Simulation summary

With r2SCAN+U, we obtain for NaFe11O16 (P2/m, No. 10) (remark: the magnetic order is undecided) a maximum local moment m_max of 3.96 μ_B, a magnetization of 0.50 T, an unsigned degree of spin polarisation at E_F of 100 % and an energetic preference for ferromagnetism over the lowest-lying alternative ordering of -218 meV per magnetic atom.

With HSEsol, we obtain for La3SbSe3 (Pnma, No. 62) a calculated band-gap energy of 0.7 eV.

Calculations on CaCuOBr (R-3m, No. 166) with r2SCAN yield a mean atomic volume of 21 Å^3/atom.

With an optimally tuned hybrid (PBE-based), we obtain for (NH4)2B4O7·H2O (Fdd2) a calculated lowest direct band gap minus fundamental band gap from the optimally tuned hybrid of 0.00 eV, a tuned short-range Hartree–Fock exchange fraction of 36.7 % and a second central moment of the Wannier function used in the tuning procedure of 0.84 Å².

With r2SCAN+D3, we obtain for BiAuSCl2 (Cmcm, No. 63) a magnetization M of 0.0 Bohr magnetons per atom.

Calculations on UPt2B (P6_222, No. 180) with PBE yield a mean atomic volume of 17 Å^3/atom.

Calculations on Sc6FePb2 (P-62m, No. 189) with PBEsol yield a mean atomic volume of 22 Å^3/atom.

Calculations on Zr5Sn2Si (I4/mcm, No. 140) with r2SCAN yield a crystal density of 7.06 g cm⁻³, an energy relative to the most stable decomposition products of -6 meV atom⁻¹, an energy of cohesion of 5.68 eV/atom and a density of states at the Fermi level of 0.63 per eV per atom.

With r2SCAN, we obtain for Ta4CoRu3 (Im-3m, No. 229) a maximum local moment m_max of 1.74 μ_B, a magnetization of 0.29 T, an unsigned degree of spin polarisation at E_F of 50 % and an energetic preference for ferromagnetism over the lowest-lying alternative ordering of 52 meV per magnetic atom.

Calculations on Cs2TiI6 (Fm-3m) with rev-vdW-DF2 yield a mean atomic volume of 41 Å^3/atom.

Calculations on PaUHf (P6_3/mmc, No. 194) with r2SCAN yield a formation energy of 0.0 eV/atom.

With r2SCAN+D4, we obtain for O2H4SeBr2 (P1, No. 1) a calculated minimum vertical gap between the valence and conduction bands of 0.75 eV.

With vdW-DF-cx, we obtain for CdI2-type MgCl2 a formation energy of -2.1 eV/atom. In the lab, MgCl2 (R-3m) shows a formation enthalpy of -641.7 kJ/mol, or -2.217 eV/atom (298 K, reviewed thermochemical data).

With r2SCAN+rVV10, we obtain for BiGeTaO6 (Pc, No. 7) a crystal density of 7.48 g cm⁻³, an energy relative to the most stable decomposition products of 98 meV atom⁻¹ and an energy of cohesion of 5.75 eV/atom.

Calculations on Ti2N2ICl (P2_1/m, No. 11) with rev-vdW-DF2 yield a magnetization M of 0.0 Bohr magnetons per atom.

Calculations on Co8Ni12Cu3B6 (Fm-3m, No. 225) with PBEsol yield a mean atomic volume of 9 Å^3/atom.